* GeBi2Sb2Te7 (P-3m1), neutral Bi-on-Sb antisite, 36-atom cell: DFT (PBEsol) theoretical widest gap near the Fermi level 0.229 eV, theoretical gap between filled and empty levels 0.229 eV
* zincblende zinc(II) sulfide (No. 216): HSE06@PBE theoretical widest gap near the Fermi level 3.321 eV, theoretical gap between filled and empty levels 3.321 eV; vs expt.: band gap 3.8 eV (sphalerite, p-type)
* Ca4ZnO5 (I4/m): DFT (PBE) theoretical widest gap near the Fermi level 2.999 eV, theoretical gap between filled and empty levels 2.999 eV
* GaAl3O6 (R3), neutral O vacancy (site 1 of 2), 40-atom cell: HSE06@PBE theoretical widest gap near the Fermi level 4.660 eV, theoretical gap between filled and empty levels 4.660 eV; vs expt.: GaAl3O6 (alloy, R-3c): band gap 7.88 eV (film, XPS energy-loss onset)